First-principles data

LDA run on WMoGe4 [Cmmm], (010) surface, 8.2 Å film finished: calculated energy gap = 0.00 eV
HSE06 run on RuIrCo3, (010) film, about 7 Å thick (on the ordered crystal's own axes), with Rh for the outermost Co finished: calculated energy gap = 0.00 eV
PBEsol+D3(BJ) run on Bi2Sb2Te3 [R-3m], (11-20) facet, d_slab = 4.4 Å finished: calculated energy gap = 0.00 eV
HSE06 run on LaLu5Nb2O14 [C2/m] finished: calculated energy gap = 4.45 eV
r²SCAN run on CaC4O4 [I4_1/amd], (110) facet, d_slab = 9.7 Å finished: calculated energy gap = 3.77 eV
HSE06 run on Sr6Se2TeS3 [Cm] finished: calculated energy gap = 2.78 eV
PBEsol run on Pd2Ni, (001)-cut slab, roughly 12 Å in thickness, a {110} face of the cubic parent, outermost palladium substituted with copper finished: calculated energy gap = 0.00 eV
HSE06 run on CuInSn [P4_2/mmc], (101) facet, d_slab = 10.9 Å finished: calculated energy gap = 0.00 eV
HISS run on Fe4Pt [I4/m], (110) facet, d_slab = 9.2 Å finished: calculated energy gap = 0.00 eV
HSE06 run on ordered Hg0.75Zn0.25Te [I-42m], (100) facet, d_slab = 12.8 Å finished: calculated energy gap = 1.64 eV
HISS run on Cs2AgVS4 [Fddd], (010) facet, d_slab = 17.4 Å finished: calculated energy gap = 2.24 eV
r²SCAN run on CaMnF6 [C2/m], (010) facet, d_slab = 5.7 Å finished: calculated energy gap = 3.01 eV
DD-r2SCANH+SOC run on AgTaO3 [Pm-3m] finished: calculated energy gap = 3.88 eV
HSE06 run on Ag2SnTe3 [Fdd2], (010) facet, d_slab = 13.5 Å finished: calculated energy gap = 0.88 eV [measured: bulk Ag2SnTe3 (phase not stated): band gap = 0.08 eV (thermal gap, transport)]
HISS run on TiIr5 [Cmmm], (010) facet, d_slab = 11.6 Å finished: calculated energy gap = 0.00 eV
HISS+SOC run on Ta2NbRu [Fm-3m], (110) facet, d_slab = 13.5 Å finished: calculated energy gap = 0.00 eV
optPBE-vdW run on ScAgZnAl [F-43m], (110) surface, 6.8 Å film finished: calculated energy gap = 0.00 eV
HISS run on BaCu4As2 [R-3m] finished: calculated energy gap = 0.00 eV
HSE06 run on Zr4RuAlC2 [P-6m2], (11-20) facet, d_slab = 4.9 Å finished: calculated energy gap = 0.00 eV
HSE06 run on CsZnI3 [C2/m] finished: calculated energy gap = 4.19 eV
HISS run on orthorhombic MgSnN2, (100) facet, d_slab = 8.9 Å finished: calculated energy gap = 1.77 eV [measured: bulk MgSnN2 (alloy, Fm-3m): band gap = 2.3 eV]
HSEsol run on V3B3C [Cmcm], (001) surface, 4.4 Å film finished: calculated energy gap = 0.00 eV
HSE06 run on InAlNSb [P3m1] finished: calculated energy gap = 0.00 eV
r2SCAN+rVV10 run on CaGe2P2 [R-3m] finished: calculated energy gap = 0.00 eV
PBEsol run on CrIr2Zn [P4/mmm], (110) surface, 7.7 Å film finished: calculated energy gap = 0.00 eV
HSE06 run on Fe2Si [P-3m1] finished: calculated energy gap = 0.00 eV
HSE06+D3(BJ) run on InGa5TeSe5 [Cm] finished: calculated energy gap = 1.50 eV
HSE06 run on LaRuAsO [P4/nmm], (100) facet, d_slab = 6.1 Å finished: calculated energy gap = 0.00 eV
HSE06 run on ordered CdSn0.5Ge0.5P2 [I-4], (100) facet, d_slab = 14.5 Å finished: calculated energy gap = 1.44 eV
PBEsol run on Cs3RbPd2H8 [P-4] finished: calculated energy gap = 2.99 eV
HSE06 run on Cu2CdSiS3Se [Cm], (010) surface, 3.9 Å film finished: calculated energy gap = 2.80 eV
r2SCAN+D3(BJ)-ATM run on RuIrCu [P4/nmm], (100) surface, 10.7 Å film finished: calculated energy gap = 0.00 eV